Calculated properties

Formula & Symmetry & System & Functional & Result & measured \\
\hline
hexagonal Hf5GaSn3 & P63/mcm & -1.5% [1-100] uniaxial strain & rev-vdW-DF2 & average DOS within approximately ±0.4 eV of the Fermi level 0.546 states/eV per atom & - \\
hexagonal NbW3S8 & P-6m2 & - & GFN1-xTB (tight binding) & average DOS within approximately ±0.4 eV of the Fermi level 0.257 states/eV per atom; polycrystalline shear modulus in the Voigt-Reuss-Hill approximation 27.77 GPa; Hill Young's modulus E_H 72.23 GPa; elastic tensor component C11 179.9 GPa; elastic tensor component C12 40.67 GPa; elastic tensor component C13 14.77 GPa & - \\
La2Zr2O7 & Fd-3m & - & PBEsol & V/N 14 Å^3/atom & volume 14.35 Å³/atom (diffraction) \\
Ga3AsP2O12 & C2 & +1.6% biaxial strain in the (100) plane & r²SCAN & low-frequency dielectric constant 6 & - \\